Computed values

Q: What does r2SCAN+D3(BJ)-ATM give for K<sub>3</sub>TaO<sub>8</sub> in No. 121 (biaxial ε<sub>∥</sub> = +0.75%, (001) plane)?
A: The min. optical phonon freq. at Γ (imag. as negative) is 45.47 cm^-1, the orientationally averaged electronic relative permittivity ε<sub>r</sub>,∞ is 2.617, the static refractive index n(0) averaged over directions is 1.618 and the Δn (n<sub>e</sub> − n<sub>o</sub>) is 0.022.

Q: What does PBE+D3(BJ) give for ScB<sub>5</sub>N<sub>6</sub> in No. 155?
A: The V/N is 9 Å^3/atom.

Task: estimate the PBE0@PBE result for In<sub>2</sub>AlGaS<sub>6</sub> in No. 146.
Answer: theoretical smallest valence-to-conduction band gap at the same k-point 2.345 eV

Task: estimate the PBE0@PBE result for Ga<sub>4</sub>PAs<sub>3</sub> in No. 38 ((001)-plane biaxial strain: +3%, cell clamped out of plane).
Answer: theoretical smallest valence-to-conduction band gap at the same k-point 1.621 eV
As measured, Ga4PAs3 (alloy, F-43m) has a band gap of 1.72 eV (film, photoluminescence).